At the r2SCAN+U level, CoPtRh2O6 (R3) (remark: the magnetic order is undecided) shows a maximum atomic magnetic moment μ_max of 2.55 Bohr magnetons, a spontaneous magnetization of 0.00 T and an energetic preference for ferromagnetism over the lowest-lying alternative ordering of 0.0 meV per magnetic atom.
According to r2SCAN+rVV10, Tc2AcKO6 (P4/mmm) has a maximum atomic magnetic moment μ_max of 1.35 Bohr magnetons, a spontaneous magnetization of 0.00 T and an energetic preference for ferromagnetism over the lowest-lying alternative ordering of -418 meV per magnetic atom.
According to r²SCAN, RbCo2H6 (Fd-3m) has a maximum atomic magnetic moment μ_max of 0.53 Bohr magnetons, a spontaneous magnetization of 0.15 T, a magnitude of the spin polarization at the Fermi level of 100 % and an energetic preference for ferromagnetism over the lowest-lying alternative ordering of 67 meV per magnetic atom.
According to r2SCAN+U, RuCoCl6 (R-3) has a maximum atomic magnetic moment μ_max of 2.64 Bohr magnetons and a spontaneous magnetization of 0.00 T.
According to r2SCAN+U, CrP2O6 (C2) (remark: the magnetic order is undecided) has a maximum atomic magnetic moment μ_max of 3.05 Bohr magnetons, a spontaneous magnetization of 0.31 T and an energetic preference for ferromagnetism over the lowest-lying alternative ordering of 0.0 meV per magnetic atom.
At the r²SCAN level, CoTiB (Pmma) shows a maximum atomic magnetic moment μ_max of 1.10 Bohr magnetons, a spontaneous magnetization of 0.00 T and a magnitude of the spin polarization at the Fermi level of 0.0 %.
At the r2SCAN+rVV10 level, CrO5S (P-1) (remark: the magnetic order is undecided) shows a maximum atomic magnetic moment μ_max of 1.98 Bohr magnetons, a spontaneous magnetization of 0.30 T and an energetic preference for ferromagnetism over the lowest-lying alternative ordering of 0.0 meV per magnetic atom.
At the r²SCAN level, Mn3MgN (Pm-3m) (remark: the magnetic order is undecided) shows a maximum atomic magnetic moment μ_max of 3.13 Bohr magnetons, a spontaneous magnetization of 0.00 T, a magnitude of the spin polarization at the Fermi level of 0.0 % and an energetic preference for ferromagnetism over the lowest-lying alternative ordering of -1.8 meV per magnetic atom.
At the r²SCAN level, Al5MoTi4 (P4/m) shows a maximum atomic magnetic moment μ_max of 0.23 Bohr magnetons, a spontaneous magnetization of 0.03 T, a magnitude of the spin polarization at the Fermi level of 5 % and an energetic preference for ferromagnetism over the lowest-lying alternative ordering of 0.0 meV per magnetic atom.
According to r2SCAN+U, Fe6Na3O10 (Cm) (remark: the magnetic order is undecided) has a maximum atomic magnetic moment μ_max of 4.01 Bohr magnetons, a spontaneous magnetization of 0.19 T, a magnitude of the spin polarization at the Fermi level of 14 % and an energetic preference for ferromagnetism over the lowest-lying alternative ordering of -50 meV per magnetic atom.
According to r²SCAN, AlMnY (P4/nmm) has a maximum atomic magnetic moment μ_max of 3.83 Bohr magnetons, a spontaneous magnetization of 0.00 T, a magnitude of the spin polarization at the Fermi level of 0.0 % and an energetic preference for ferromagnetism over the lowest-lying alternative ordering of -105 meV per magnetic atom.
According to GGA-PBE, EuPt2 (Fd-3m) has a maximum atomic magnetic moment μ_max of 6.73 Bohr magnetons, a spontaneous magnetization of 1.36 T, a magnitude of the spin polarization at the Fermi level of 38 % and an energetic preference for ferromagnetism over the lowest-lying alternative ordering of 13 meV per magnetic atom. Experimentally, EuPt2 (Fd-3m) has an ordered moment of 7 μB (single crystal, for Eu, magnetization) and a net moment of 2.33 μB/atom (by magnetisation measurements, on a single crystal).